Computed values

Task: estimate the hybrid DFT (HSE06) result for CrFrF₆ (R3̄m) (alternating spin-up and spin-down (0001) planes).
Answer: computed bandgap 2.85 eV

Task: estimate the DFT (r2SCAN) result for MnCd₂PN₄ (Amm2) (cell parameters taken from Zn₂MnPN₄).
Answer: magnetic moment per atom 0.00 μB/atom

Task: estimate the hybrid DFT (HSE06) result for BiTiBaNaO₆ (F4̄3m).
Answer: computed bandgap 2.35 eV

Task: estimate the PBEsol+DMFT result for PdAu₅ (P4/mmm).
Answer: computed bandgap 0.00 eV

Task: estimate the DFT (PBEsol) result for CeK₃As₂S₈ (P2₁/c).
Answer: largest atomic spin magnetic moment 0.832 μ_B

Q: What does DFT (PBEsol) give for pyrite-type palladium(II) fluoride?
A: The volume per atom is 12.2 A^3/atom.
When PdF2 (P42/mnm) is measured, the volume is 13.64 Å³/atom (diffraction).

Task: estimate the DFT (PBEsol) result for NbInF₅ (Imma).
Answer: volume per atom 18.5 A^3/atom

Task: estimate the DFT (r2SCAN) result for Cd₂Sn₄S₃Te₃ (P3m1) (cell parameters taken from Sn₄Ge₂S₃Te₃).
Answer: N(E) within ~0.4 eV of EF 0.116 states/eV per atom